DFT results

GdY17Ga6O36 in Cm by r2SCAN => energy relative to competing phases 71 meV/atom, cohesive energy E<sub>c</sub> 6.60 eV atom⁻¹
monoclinic NaPtAsS<sub>2</sub> in P2<sub>1</sub> by r2SCAN+rVV10 => magnetization M 0.00 μB per atom
monoclinic CdSb<sub>2</sub>O<sub>6</sub> in P2 by HSE06 => computed minimum direct energy gap 2.51 eV, computed band-gap energy (incl. SOC) 2.43 eV [expt.: CdSb2O6 (P-31m): optical gap 3.48 eV (at an unstated temperature, from a diffuse-reflectance Tauc plot, on a powder)]
monoclinic Li<sub>25</sub>Zr<sub>12</sub>CN<sub>23</sub> in Cm by r2SCAN => E<sub>form</sub> -1.22 eV atom⁻¹